Simulation summary

compound, symmetry, case, experiment, functional, remark, result
α-GeS, -, "2D sheet, 3 monolayers", "GeS (orthorhombic (GeS-type, Pnma)): ionisation energy 5.7 eV (photoemission)", r2SCAN, -, ionisation energy 5.1 eV
(110)-oriented beta1-NiZn surface, "P4/mmm, #123", d_slab = 9.4 Å, -, PBEsol, -, computed E_g 0.0 eV
ZrPtSe3Te, Cm, "sheet, 2 layers", -, PBE+D3(BJ), -, electronic DOS in a window of about ±0.2 eV centered on the Fermi energy 0.251 states/eV per atom
BiSbSeTe₂, "P2/m, #10", "2D sheet, layer count 1", -, PET-OMat-S+D3(BJ) (machine-learned potential), -, cleaving energy 0.4 J/m²
MgGeN2, R-3m, "(11-20) surface, 7.4 Å film", -, PBEsol, -, surface energy σ 2.3 J/m²
HfSiO₄, "F4̄3m, #216", -, HfSiO4 (I41/amd): volume 10.73 Å³/atom (diffraction), PBEsol, -, V/N 23 A^3/atom
(112̄0)-oriented In₂GaN₂As surface, "P3m1, #156", d_slab = 7.2 Å, -, PBEsol, -, electron affinity 4.5 eV
VTaC₂, "R3̄m, #166", "W(Ta), 1 out of 7", -, AM05, doubtful: it includes the strain energy of another functional's geometry, ΔE_sub 1.5 eV
GdCl3, P63/m, "(0001) surface, 6.1 Å film", -, PBEsol, -, surface energy σ 0.4 J/m²
FeB-type YNi, Pnma, "(001) surface, 13.5 Å film", -, PBE, -, E_vac − E_F 3.1 eV
SnPtSe4, C2/m, "sheet, 2 layers", -, PBE, -, ionisation energy 5.4 eV
Si₃C₂Sn, "P3m1, #156", -, -, PBE, -, V/N 16 A^3/atom
GeSi₅N₈, "I4̄, #82", "neutral Ge(Si) (site 2 of 2), supercell size: 28 atoms, reference: pure elements", -, PET-OMat-S (machine-learned potential), -, formation energy E_f 2.3 eV
(010)-oriented Ti₂CN surface, "C2/m, #12", d_slab = 7.5 Å, -, PBE, doubtful: it includes the strain energy of another functional's geometry, surface energy σ 3.3 J/m²
MoSeTe, Pmn21, "sheet, 1 layer", -, r2SCAN, -, electronic DOS in a window of about ±0.2 eV centered on the Fermi energy 0.175 states/eV per atom
WZrS2Te2, P-6m2, -, -, optB88-vdW, -, electronic DOS in a window of about ±0.4 eV centered on the Fermi energy 0.570 states/eV per atom
WP2, Cmc21, "neutral P vacancy (4-fold site), 36-atom cell", -, PBEsol, -, displacement d_max of the most displaced host atom 0.291 Å
(112̄0)-oriented AuCu₂ surface, "P3̄m1, #164", d_slab = 7.0 Å, -, EAM (force field), -, surface energy σ 1.6 J/m²
(110)-oriented MgZrRuGa surface, "F4̄3m, #216", d_slab = 9.1 Å, -, PBEsol, -, electronic DOS in a window of about ±0.2 eV centered on the Fermi energy 0.678 states/eV per atom
WMoSe₂Te₂, "P6̄m2, #187", "Ta(W), 1 out of 4", -, rev-vdW-DF2, -, a-axis lattice constant 3.430 Å; length of lattice vector c 13.61 Å; mean dopant-site bond length (CN = 6) 2.778 Å; relative change in volume per atom 1.153 %
Zn4S3Se, Cm, "(010) surface, 5.9 Å film", -, PBE, -, electron affinity 3.7 eV
cubic ScN, -, -, "bulk modulus 221 GPa (powder, synchrotron XRD in a diamond anvil cell to 53.9 GPa)", PBE, -, compression modulus 199 GPa
CoNiSi2, P21, "(100) surface, 13.2 Å film", -, LDA, -, computed E_g 0.0 eV
(100)-oriented Ru₂GeSi surface, "P2₁, #4", d_slab = 14.4 Å, -, r2SCAN, -, E_vac − E_F 4.6 eV
Zr2SnSiO8, I-4m2, "(100) surface, 10.2 Å film", -, r2SCAN, -, computed E_g 3.1 eV
NbWGe₂Si₂, "Cm, #8", -, -, PBEsol, -, V/N 15 A^3/atom
(112̄0)-oriented ilmenite MgSnO₃ surface, -, d_slab = 10.7 Å, "MgSnO3 (phase not stated): optical gap 3.38 eV (film, direct allowed, spray-deposited from 1:1 Mg:Sn solution, annealed at 500 C, Tauc plot)", revPBE+D3(BJ), -, computed E_g 1.3 eV
Hf₃Nb₂C₅, "C2/m, #12", "N(C) (site 3 of 3), 1 out of 15", -, SevenNet-l3i5 (machine-learned potential), -, ΔE_sub -1.5 eV
Ag2BrI, C2/m, -, -, PBE, -, a-axis lattice constant 14.10 Å; cell length b 4.278 Å; length of lattice vector c 11.92 Å; volumetric mass density 6.457 g/cc; average nearest-neighbor distance 2.896 Å; conventional-cell β 114.9 °
Al2Ir, P4/mmm, -, -, r2SCAN, -, electronic DOS in a window of about ±0.4 eV centered on the Fermi energy 0.271 states/eV per atom
(112̄0)-oriented KYF₄ surface, "R3̄m, #166", d_slab = 10.1 Å, -, PBE, -, surface energy σ 0.4 J/m²
(100)-oriented TiNbO₄ surface, "I4̄m2, #119", d_slab = 7.8 Å, -, PBE, -, electronic DOS in a window of about ±0.2 eV centered on the Fermi energy 0.181 states/eV per atom